Within r2SCAN meta-GGA, Ti4BC (Imma) (at 4 GPa) is found to have a DOS near E$_{F}$ (about ±0.4 eV) of 0.626 states/eV per atom.

Ba2GaNbO6 (P4/mmm) (-1.6% uniaxial strain along [100]) was studied in r2SCAN+D3(BJ)-ATM, where its m$_{e}$* equals 0.45 m_e.

Within OFR2, Nb$_{3}$P$_{4}$ (Immm, orthorhombic) is found to have a DOS near E$_{F}$ (about ±0.2 eV) of 0.430 states/eV per atom.

Pt$_{8}$Ti (I4/mmm, tetragonal) (-3% uniaxial strain along [110]) was studied in GFN1-xTB (tight binding), where its atomic volume equals 17 Å³ per atom. Experimentally, unstrained Pt8Ti (I4/mmm) has a volume of 14.96 Å³/atom (diffraction).

Within MN12-L, strontium metaniobate (P-31m, trigonal) is found to have a photon energy at which the absorption coefficient reaches 10 μm⁻¹ of 4.793 eV, a power reflection coefficient at 589 nm of 12.81 %, a n(589 nm) of 2.115, a k (589 nm) of 0.000, a n(193 nm) of 1.977 and a k (193 nm) of 1.250.

Within MACE-MPA-0 (machine-learned potential), Bi$_{2}$ScBa$_{7}$O$_{2}$ (I4/mmm, tetragonal) is found to have an incompressibility of 19 GPa.

MoZrGe$_{4}$ (F222, orthorhombic) was studied in GGA-PBEsol, where its DOS near E$_{F}$ (about ±0.2 eV) equals 0.446 states/eV per atom.

AgIn5 (P4/mmm) was studied in r2SCAN meta-GGA, where its DOS near E$_{F}$ (about ±0.2 eV) equals 0.407 states/eV per atom.

Within r2SCAN+rVV10, TiCoPtAl (F-43m) (-2.4% uniaxial strain along [001]) is found to have a DOS near E$_{F}$ (about ±0.2 eV) of 0.200 states/eV per atom, a Fermi-surface average of v$_{F}$ of 2.834 10⁵ m/s, a spin polarisation in the vicinity of the Fermi level of 80.30 %, a largest single-site spin moment (m$_{max}$) of 1.676 Bohr magnetons, a strain energy per atom of 4.060 meV per atom and a uniaxial stress σ (positive in tension) of -3.877 GPa.

NiBaS$_{2}$O$_{8}$ (R-3, rhombohedral) (on the lattice of BaNiSe2O8) was studied in r2SCAN meta-GGA, where its power reflection coefficient at 589 nm equals 7.299 %, its n(589 nm) equals 1.740, its k (589 nm) equals 0.000, its n(193 nm) equals 1.853 and its k (193 nm) equals 0.072.

Within r2SCAN+rVV10, C$_{6}$H$_{4}$ClNO$_{2}$ (P-1, triclinic) (at 1.5 GPa) is found to have a calculated VBM–CBM gap of 3.5 eV.

SnGe$_{2}$SiSe$_{8}$ (P-4, tetragonal) (+1% biaxial strain in the (100) plane, other dimensions held) was studied in HSE12, where its calculated VBM–CBM gap equals 3.0 eV.

Pt$_{3}$SnTe$_{8}$ (P-3m1, trigonal) (+2% biaxial strain in the (0001) plane) was studied in r2SCAN+D3(BJ), where its a-axis lattice constant equals 4.150 Å, its lattice constant c equals 21.35 Å, its ρ$_{calc}$ equals 8.996 g/cm³, its average nearest-neighbor distance equals 2.792 Å, its shortest Te–X distance (X in the first shell) equals 2.720 Å and its distance from Te to its farthest first-shell neighbor equals 3.452 Å.

Ga2Se2S (R3m) was studied in sX-LDA (remark: doubtful: the cells may differ in a second way, such as a distortion that only some of them made, so their differences needn't come from the stated change), where its calculated E$_{g}$^dir equals 1.591 eV and its hole eff. mass (directional harmonic avg.) equals 0.674 m_e.

Ag$_{3}$Ti$_{2}$ (I4/mmm, tetragonal) was studied in GGA-PBEsol, where its atomic volume equals 17 Å³ per atom.

Re2Co2Pd2GaAl (P-4m2) was studied in PET-OMat-S (machine-learned potential), where its elastic stiffness constant C$_{44}$ equals 63.84 GPa, its VRH Poisson's ratio equals 0.387, its polycrystalline longitudinal sound velocity equals 4.774 km s⁻¹, its polycrystalline transverse sound velocity equals 2.050 km s⁻¹ and its Θ$_{D}$ (elastic) equals 288.4 K.

Within PBEsol+SOC, Mn2FeGa (P4/mmm) is found to have a DOS near E$_{F}$ (about ±0.2 eV) of 0.825 states/eV per atom, a largest single-site spin moment (m$_{max}$) of 1.913 Bohr magnetons and a largest absolute orbital contribution to an atom's magnetic moment of 0.043 Bohr magnetons.

Al$_{3}$InPSb$_{3}$ (Pmm2, orthorhombic) was studied in SOGGA11, where its incompressibility equals 58 GPa.

WPt6Sn (P4/mmm) was studied in WC, where its DOS near E$_{F}$ (about ±0.2 eV) equals 0.828 states/eV per atom.

Within GGA-PBEsol, AuLiRb$_{2}$H$_{6}$ (I4/mmm, tetragonal) is found to have a calculated E$_{g}$^dir of 2.504 eV.

Within PBEsol+SOC, PbPtDy (F-43m, cubic) (on the lattice of DyAuPb) is found to have a DOS near E$_{F}$ (about ±0.2 eV) of 3.153 states/eV per atom, a largest single-site spin moment (m$_{max}$) of 4.597 Bohr magnetons and a largest absolute orbital contribution to an atom's magnetic moment of 3.244 Bohr magnetons.

Ti2NbVO8 (P2/m) was studied in r2SCAN meta-GGA, where its largest single-site spin moment (m$_{max}$) equals 1.721 Bohr magnetons.

Na$_{3}$ClI$_{2}$ (Imm2, orthorhombic) was studied in r2SCAN meta-GGA, where its m$_{e}$* equals 0.39 m_e.

Within r2SCAN meta-GGA, Cu$_{3}$Pt$_{4}$ (R3, rhombohedral) (-0.5% uniaxial strain along [1-100]) is found to have an atomic volume of 14 Å³ per atom.